r²SCAN gives BaMg2In2 (space group P4/nmm) an interband imaginary permittivity ε″ at 0.5 eV of 54, an interband imaginary permittivity ε″ at 0.75 eV of 31, an interband imaginary permittivity ε″ at 1 eV of 25, an interband imaginary permittivity ε″ at 1.25 eV of 14, an interband imaginary permittivity ε″ at 1.5 eV of 10 and an interband imaginary permittivity ε″ at 2 eV of 14.
r²SCAN gives PuZrAs2 (space group R-3m, rhombohedral) a NN Zr–As separation of 2.76 Å and a NN Pu–As separation of 2.90 Å.
r²SCAN gives Mn2NiPd5 (space group I4/mmm, tetragonal) a Fermi-level DOS projected onto Mn 3d orbitals (per eV per Mn atom) of 0.23, a Fermi-level DOS projected onto Ni 3d orbitals (per eV per Ni atom) of 1.20 and a Fermi-level DOS projected onto Pd 4d orbitals (per eV per Pd atom) of 0.49.
r²SCAN predicts that Ru5PtGa6 (space group Immm, orthorhombic) has an interband imaginary permittivity ε″ at 3 eV of 12 and an interband imaginary permittivity ε″ at 5 eV of 6.4.
r²SCAN gives NbVAs2 (space group Pnma, orthorhombic) a largest local spin moment inside an integration sphere of 1.35 μB and an energy difference E_non-AM − E_AM between the most stable non-altermagnetic and altermagnetic orders of -137 meV per magnetic atom.
r²SCAN predicts that Y5Pt3 (space group P6_3/mcm, hexagonal) has a total DOS at the Fermi energy calculated with SOC of 0.92 per eV per atom and a cohesive energy E_c including the spin-orbit interaction of 5.52 eV/atom.
r²SCAN predicts that Ag4Au2Bi3 (space group C2/m, monoclinic) has a Bader partial charge averaged over Ag sites of 0.00 e, a Bader partial charge averaged over Au sites of -0.55 e and a Bader partial charge averaged over Bi sites of 0.36 e.
r²SCAN predicts that Ba8AgGa2 (space group C2/m, monoclinic) has a formation energy of -0.22 eV/atom.
r2SCAN+rVV10 gives Rb2ZnBr4 (space group P2_1/c, monoclinic) a formation energy of -1.62 eV/atom.
r²SCAN gives Bi2MgMnS4Br2 (space group C2/m, monoclinic) a distance to the convex hull of 0.0 meV per atom, a cohesive energy E_c of 3.36 eV/atom, a crystal density of 5.45 g/cm^3 and a ΔH_f (incl. SOC) of -0.905 eV/atom.
r2SCAN+rVV10 gives Hg(AsF6)F (space group P2_1/c, monoclinic) an elastic constant C46 of -0.2 GPa.
r²SCAN predicts that NaLi2BP2O8 (space group P-1, triclinic) has a hole effective mass m_h* at 9° from [100] of 2.6 m_e, a hole mass 10° off the ab-plane normal of 5.4 m_e and a hole effective mass m_h* at 4° from [010] of 16 m_e.
r²SCAN predicts that HfNi15Si4 (space group P4/mmm, tetragonal) has a Fermi-level DOS projected onto Hf 5d orbitals (per eV per Hf atom) of 0.090, a Fermi-level DOS projected onto Ni 3d orbitals (per eV per Ni atom) of 0.55 and a Fermi-level DOS projected onto Si 3p orbitals (per eV per Si atom) of 0.12.
r2SCAN+U predicts that Ca2NiTe4O10Cl2 (space group P-1, triclinic) has a nickel 3d occupation number per atom of 8.2, a Ni 3d-band center vs. VBM (occupied states) of -2.55 eV, a tellurium 5s occupation number per atom of 1.4, a Te 5s-band center vs. VBM (occupied states) of -8.36 eV, a tellurium 5p occupation number per atom of 1.9 and a Te 5p-band center vs. VBM (occupied states) of -4.35 eV.
r²SCAN gives Zr2CuIn (space group P4/mmm) a NN Zr–Cu separation of 2.84 Å and a nearest-neighbour spacing d(In–In) of 3.12 Å.
r2SCAN+U predicts that Sr3BiMnO6 (space group P2_1/c, monoclinic) has a NN Mn–O separation of 1.87 Å, a NN Bi–O separation of 2.09 Å and a NN Sr–O separation of 2.34 Å.
r²SCAN predicts that Nb2RhTe4 (space group C2/m, monoclinic) has a Bader partial charge averaged over Rh sites of -0.13 e, a Bader partial charge averaged over Nb sites of 1.05 e and a Bader partial charge averaged over Te sites of -0.49 e.
r²SCAN predicts that Sc6CoZn5 (space group Cmmm, orthorhombic) has a NN Sc–Co separation of 2.79 Å and a NN Sc–Zn separation of 2.84 Å.
r²SCAN gives Ti3Mn2 (space group P4/mmm, tetragonal) a ħω_p of 4.19 eV, a Fermi velocity v_F (rms) of 3.14 ×10⁵ m/s, a bulk resistivity × electron mean free path of 9.20 ×10⁻¹⁶ Ω m², a smallest intraband plasma frequency of 2.32 eV, a maximum plasma frequency of 4.86 eV and a ρλ product along the best axis of 6.80 ×10⁻¹⁶ Ω m².
r2SCAN+U predicts that Ti2O3 (space group Immm, orthorhombic) has an a-axis hole effective mass of 2.4 m_e, a m_h* (∥ c) of 14 m_e and a hole effective mass along the b axis of 14 m_e.
r²SCAN gives Y2ScPd (space group P4/mmm, tetragonal) a real part of the dielectric constant at a wavelength of 633 nm of -5.1 and an imaginary part of the dielectric function at 633 nm of 13.
HSE06 predicts that GaSnF5 (space group Immm, orthorhombic) has a theoretical band gap of 4.32 eV.
r2SCAN+rVV10 gives K5HBr4 (space group I4/mmm, tetragonal) an electron DOS effective mass of 0.44 m_e, an effective density of states in the conduction band at 300 K of 7.4e+18 per cm³, an energy offset of the second conduction band from the first of 0.53 eV, a hole effective mass of 9.7 m_e, a hole DOS effective mass of 10 m_e and an effective valence band density of states (300 K) of 8e+20 per cm³.
Experimentally, BaF2 (Fm-3m) has a smallest direct gap of 11.0 eV (fluorite, single crystal, Γ15-Γ1 interband transition, above exciton peak, reflection spectra) and a band gap of 10.5 eV. GW (G₀W₀@r2SCAN) gives cubic BaF2 (space group Fm-3m, cubic) a theoretical direct gap E_g^dir of 10.57 eV, a quasiparticle weight at the valence band maximum of 0.80, a Z(CBM) of 0.89, a theoretical E_g (with SOC) of 10.44 eV and a theoretical smallest direct gap including spin–orbit coupling (SOC) of 10.52 eV.
r2SCAN+rVV10 gives AgScSnSe4 (space group Imma, orthorhombic) a solar energy absorption of an opaque layer of 70 %, a fraction of daylight transmitted by a 10-nm-thick film of 52 %, a spectral width of the indefinite-permittivity range of 0.00 eV and an average interband ε₂ between 800 and 2500 nm of 2.9.
r²SCAN gives YbOsB2 (space group Pnma, orthorhombic) a nearest-neighbour spacing d(B–B) of 1.81 Å, a NN Os–B separation of 2.23 Å and a NN Yb–B separation of 2.58 Å.
r²SCAN predicts that YPd2 (space group P6/mmm, hexagonal) has a principal component of the electric field gradient at the yttrium site of -0.93 ×10²¹ V/m², an Y-site field-gradient asymmetry parameter of 0.00, a principal component of the electric field gradient at the palladium site of 4.21 ×10²¹ V/m², a Pd-site field-gradient asymmetry parameter of 0.00, an unsigned quadrupole coupling constant (QCC) of Pd of 67.2 MHz and a max. NQR freq. (Pd) of 20.1 MHz.
r²SCAN gives KAlB14 (space group Imma) an electron effective mass of 0.51 m_e.
r²SCAN predicts that SrCoRuP2 (space group I-4m2, tetragonal) has a DOS at E_F of 0.33 per eV per atom.
r²SCAN gives Cu3ScTe3 (space group R-3, rhombohedral) an average volume per atom of 22.6 Å³/atom.
r²SCAN gives Sc2MgTiN (space group P4/mmm, tetragonal) a colour parameter L* of 75, a CIE 1976 a* coordinate of -4, a CIELAB b* of 5 and a C* of 6.
r2SCAN+rVV10 gives C14H16F3NO2 (space group P-1, triclinic) an electron effective mass at 4° from [1−10] of 4.4 m_e and an electron effective mass at 19° from [110] of 9.0 m_e.